First-principles data

BaCa3Te4 in Cmmm
functional: LDA (VWN)
calculated energy band gap: 1.4 eV

Sr2Au3Ga in Pmm2
functional: r2SCAN meta-GGA
remark: without LO-TO splitting
maximum zone-center phonon frequency (no LO-TO splitting): 190 cm^-1

BaW2S6 in C2/m
functional: DFT (PBEsol)
volume: 24 A^3/atom

SrPbAlTaO6 in F-43m
functional: GW (G0W0 from r²SCAN)
calculated energy band gap: 4.7 eV

CuGaI4 in I-4, 1.5 GPa
functional: r2SCAN meta-GGA
volume: 34 A^3/atom
experiment: CuGaI4 (I-4) at ambient pressure: volume 35.91 Å³/atom (diffraction)

Ti6HfNb2In3 in Cmmm, +2.4% biaxial strain in the (001) plane
functional: HSE12+SOC
density of states within about 0.4 eV of the Fermi energy: 0.622 states/eV per atom
E(ε) − E(0): 12.17 meV atom⁻¹
mean in-plane stress (negative in compression): 4.251 GPa

In3Ga2P2Sb3 in C2, (010) in-plane biaxial strain of +0.8%
functional: MACE-MPA-0 (machine-learned potential)
volume: 29 A^3/atom

Rh3PtAl4 in Pmmm, at 1.5 GPa
functional: HSE06 hybrid DFT
lowest Γ-point phonon frequency excluding acoustic modes (imaginary reported as negative): 98.55 cm^-1

hexagonal La2O3 in P-3m1, +1.5% uniaxial strain along [1-100]
functional: PET-MAD-S 1.6+D3(BJ) (machine-learned potential)
E(ε) − E(0): 0.831 meV atom⁻¹
uniaxial tensile stress (negative in compression): 1.082 GPa

MgBe2F6 in P-31m
functional: rMS-RPBEl
remark: doubtful
directionally averaged hole effective mass (harmonic mean): 6.766 mₑ

Cd2SiGeN4 in I-4
functional: r2SCAN meta-GGA
ΔHf: -0.4 eV per atom

Zn2Ge in Fm-3m
functional: PET-MAD-S 1.6 (machine-learned potential)
bulk modulus: 69 GPa